Computed values

At the GGA-PBE level, LiW2CN2 (P63/mmc) shows a density of 11.48 g/cm³, an energy above competing phases of 8 meV/atom, a cohesive energy of 6.58 eV/atom and a states at Fermi level of 0.42 per eV per atom.
At the r2SCAN meta-GGA level, Ni<sub>6</sub>Mg<sub>2</sub>BH (Fm-3m) shows a density of 6.65 g/cm³, an energy above competing phases of -5 meV/atom, a cohesive energy of 4.23 eV/atom and a states at Fermi level of 0.08 per eV per atom.
At the r2SCAN+U level, TcV<sub>3</sub>Sr<sub>4</sub>O<sub>12</sub> (Im-3m) shows a density of 5.67 g/cm³ and an energy above competing phases of 22 meV/atom.
At the GGA-PBE level, Fe2Zr3Ta2O13 (Cm) shows a largest atomic moment of 3.34 μB, a magnetisation of 0.00 T and a lead of parallel spins over the best other order of -6 meV per magnetic atom.
According to r2SCAN meta-GGA, Fe<sub>2</sub>La<sub>2</sub>Ge<sub>2</sub>N (C2/m) has a density of 6.86 g/cm³, an energy above competing phases of 1 meV/atom, a cohesive energy of 5.03 eV/atom and a states at Fermi level of 0.37 per eV per atom.
At the r2SCAN meta-GGA level, KScW2O8 (C2/m) shows a net magnetic moment of 0.00 μB per atom.
Measurements on MnTa2O6 (Pbcn) find a volume of 11.71 Å³/atom (diffraction). At the r2SCAN meta-GGA level, manganotapiolite (manganese(II) tantalate) shows a volume of 11.8 Å³ per atom.
According to r2SCAN meta-GGA, Ni<sub>2</sub>CaP<sub>2</sub> (I4/mmm) has a formation energy of -0.93 eV per atom.
Experiment gives GeP (tetragonal high-pressure phase (distorted NaCl), quenched, I4mm) a density of 4.9 g/cm³ (X-ray density). According to r2SCAN+D4, germanium monophosphide (R3m) has a density of 4.23 g/cm³, an energy above competing phases of 85 meV/atom and a states at Fermi level of 0.13 per eV per atom.
According to GGA-PBE, Heusler AlMnFe<sub>2</sub> has a theoretical band gap of 0.12 eV.
At the r2SCAN+rVV10 level, HgAgSI (Pna2<sub>1</sub>) shows a formation energy of -0.26 eV per atom.
According to RPBE against the same mixture, MoTa<sub>4</sub>C<sub>5</sub> (I4/m) (compare: mixture) has an energy in RPBE above the mixture of its competing phases of 55 meV per atom.
At the r2SCAN meta-GGA level, MnTlTe<sub>2</sub> (I-4m2) shows a density of 6.62 g/cm³, an energy above competing phases of 96 meV/atom, a cohesive energy of 2.81 eV/atom and a states at Fermi level of 0.37 per eV per atom.
According to r2SCAN meta-GGA, Be<sub>4</sub>Rh<sub>4</sub>La (P4<sub>2</sub>/n) has a formation energy of -0.54 eV per atom.
At the r2SCAN meta-GGA level, AlSbO4 (P21212) shows a formation energy of -2.28 eV per atom.
As measured, ZnSiP2 (I-42d) has a formation enthalpy of -123.9 kJ/mol. According to r2SCANh, chalcopyrite zinc silicon diphosphide (I-42d) has a formation energy of -0.42 eV per atom.
According to r2SCAN meta-GGA, Cr<sub>2</sub>GdSi<sub>2</sub> (I4/mmm) has a density of 6.12 g/cm³, an energy above competing phases of -82 meV/atom, a cohesive energy of 4.61 eV/atom and a states at Fermi level of 0.45 per eV per atom.
At the r2SCAN+rVV10 level, VAg<sub>2</sub>RbSe<sub>4</sub> (Pma2) shows a density of 4.56 g/cm³ and a cohesive energy of 3.53 eV/atom.
At the HSE06 hybrid DFT level, InTlSi<sub>2</sub>Se<sub>6</sub> (I4/mcm) shows a theoretical band gap of 2.42 eV.
At the r2SCAN meta-GGA level, CoCuNaS<sub>2</sub> (P3m1) shows a theoretical band gap of 0.00 eV.
According to GGA-PBE, NbCuK<sub>2</sub>Se<sub>4</sub> (Fddd) has a volume of 30.4 Å³ per atom.
At the r2SCAN meta-GGA level, sodium hyperoxide (Immm) shows a bulk modulus of 36 GPa.
At the r2SCAN meta-GGA level, FePdF6 (P2/c) shows a volume of 12.6 Å³ per atom.
At the r2SCAN+rVV10 level, ScKS<sub>2</sub> (R-3m) shows a density of 2.72 g/cm³, an energy above competing phases of -103 meV/atom and a cohesive energy of 4.87 eV/atom.
According to r2SCAN+rVV10, SrBiO2I (C2/m) has a density of 6.64 g/cm³ and a cohesive energy of 4.38 eV/atom.
At the r2SCAN+U level, thortveitite-type manganese(II) diarsenate shows a density of 4.41 g/cm³ and an energy above competing phases of -14 meV/atom.
According to HSE06 hybrid DFT, CdSb2 (I4122) has a theoretical least direct gap of 0.75 eV.
At the r2SCAN meta-GGA level, Al<sub>3</sub>FeYb<sub>2</sub> (R-3m) shows a volume of 19.0 Å³ per atom.
According to r2SCAN+rVV10, TiPO<sub>4</sub>Cl (P4/nmm) has a shear modulus of 31 GPa and a Young's modulus of 76 GPa.
At the HSE06 hybrid DFT level, Ca2BN2 (C2/m) shows a theoretical band gap of 0.73 eV.
According to r2SCAN meta-GGA, BaOs2O6 (P-31m) has a theoretical least direct gap of 1.07 eV.
At the r2SCAN+rVV10 level, TaTlS<sub>3</sub> (Pnma) shows a shear modulus of 9 GPa and a Young's modulus of 23 GPa.